* tetragonal PbGe3 in P-4m2, No. 115: LDA heat of formation 0.19 eV/atom
* alpha-NaCoO2: PBEsol mass density 5.099 g cm⁻³, mean nearest-neighbour distance 2.023 angstrom, length of lattice vector a 2.891 angstrom, c lattice constant 15.38 angstrom, mean distance between the sodium site and the 6 closest atoms 2.314 angstrom [experimental value: a = 2.889, c = 15.609 Å (O3 three-layer trigonal, single crystal, hexagonal setting, single-crystal diffraction)]
* orthorhombic PbMnCl6 in Pmma, No. 51, lattice fixed to that of PbTiCl6: HSE06 net spin moment 0.50 μ_B/atom
* monoclinic CaZn3O4 in C2/m, No. 12: SevenNet-l3i5 (machine-learned potential) minimum optical phonon frequency ω_min at the Γ point (imaginary modes negative) 101.5 cm^-1
* trigonal ordered In0.5Ga0.5As0.5Sb0.5 in P3m1, No. 156: PBEsol density of states N(E) averaged over approximately E_F ± 0.2 eV 0.119 states/eV per atom
* NaAgO2 in C2/m, +4.5% shear strain between [010] and [100]: PBEsol minimum optical phonon frequency ω_min at the Γ point (imaginary modes negative) 127.9 cm^-1
* trigonal Ga2AlN3 in P3m1, No. 156, external pressure of 3 GPa: PBEsol m_e* 0.23 m_0
* Ge3Si in P-6m2, -1% uniaxial strain along [0001]: LDA energy relative to the unstrained structure 1.170 meV per atom, uniaxial stress (tension positive) -1.713 GPa
* monoclinic MgZn5O6 in Cm, No. 8: PBE V/N 12.4 A^3/atom
* tetragonal ordered MnGa0.5Al0.5Sn in P4mm, No. 99, ferromagnetic order: PBE net spin moment 0.75 μ_B/atom
* Hf2CS MAX phase: optB88-vdW density of states N(E) averaged over approximately E_F ± 0.2 eV 0.168 states/eV per atom
* orthorhombic SrCaCo2O5 in Pmmm, No. 47: PBE net spin moment 0.55 μ_B/atom
* orthorhombic TaVO5 in Cmcm, No. 63, external pressure of 6 GPa: GLLB-SC computed lowest direct band-gap energy E_dir 2.662 eV
* orthorhombic ordered Ge0.5Si0.5O2 in Cmmm, No. 65, under biaxial strain of +3% in the (001) plane: PET-OMAD-S+D3(BJ) (machine-learned potential) V/N 8.9 A^3/atom
* CdCoO2 in P-4m2, -1% uniaxial strain along [110]: PBEsol net spin moment 0.00 μ_B/atom
* orthorhombic Pb2HgSe2Te in Immm, No. 71: MACE-MPA-0 (machine-learned potential) V/N 30.1 A^3/atom